DFT results

optB88-vdW predicts that a neutral Mg vacancy (site 1 of 2) in C14 Mg$_2$Y (periodic cell with 36 atoms) has a DOS within ~0.4 eV of E$_F$ of 1.123 states/eV per atom.

PBE predicts that the (110) face of orthorhombic tridymite (SiO$_2$) [C222$_1$] (4.4 Å slab) has a calculated minimum direct band gap of 5.369 eV. In experiments on bulk SiO2 (P42/mnm), the optical gap is 8.75 eV (single crystal, 290 K, optical absorption threshold).

optB88-vdW predicts that ordered Si$_{0.5}$Ge$_{0.5}$O$_2$ [Cmmm] (remark: doubtful: it includes the strain energy of another functional's geometry) has a formation enthalpy of -2.22 eV/atom.

rev-vdW-DF2 predicts that the (110) face of ordered WGe$_{0.5}$Si$_{1.5}$ [P4mm] (6.9 Å slab) has a work function of 4.58 eV.

PBE predicts that the (10$\bar{1}$0) face of ScHf$_3$ [P6$_3$/mmc] (11.1 Å slab) has a mean NN distance of 3.087 angstrom, a film thickness t from the outermost nuclear positions of 9.298 angstrom and a shortest interatomic contact of 3.045 angstrom.

PBE predicts that a neutral In-on-Ga antisite defect (site 2 of 2) in In$_3$Ga$_2$AlN$_6$ [Cm] (periodic cell with 36 atoms) has a calculated largest energy gap near the Fermi level of 0.730 eV and a calculated HOMO-LUMO gap of 0.730 eV.

r2SCAN gives the (010) face of SnSi$_2$CGe$_2$ [Cm] (7.4 Å slab) an electron affinity χ of 4.38 eV.

PBEsol gives the (11-20) surface of In2GaSb3 [P3m1] (9.0 Å film) an electron affinity χ of 3.94 eV.

PBEsol gives ordered Al$_{0.5}$Ga$_{0.5}$Sb [P$\bar{4}$m2] a theoretical density of 4.877 g/cm3, a mean NN distance of 2.656 angstrom, an average distance from Ga to its 4 nearest neighbors of 2.653 angstrom and an average distance from Al to its 4 nearest neighbors of 2.666 angstrom.

HSE06@PBE gives the (010) face of SrSnO$_2$ [P2$_1$/m] (8.9 Å slab) a calculated minimum direct band gap of 3.100 eV.

r2SCAN+rVV10 gives W substituting for Re in Ti2ReB2 [P4/mbm] (1 in 6) a DOS within ~0.4 eV of E$_F$ of 0.287 states/eV per atom.

r2SCAN predicts that the (001) face of Sr$_2$CuO$_4$ [I4/mmm] (18.3 Å slab) has a surface energy of 0.63 J/m2.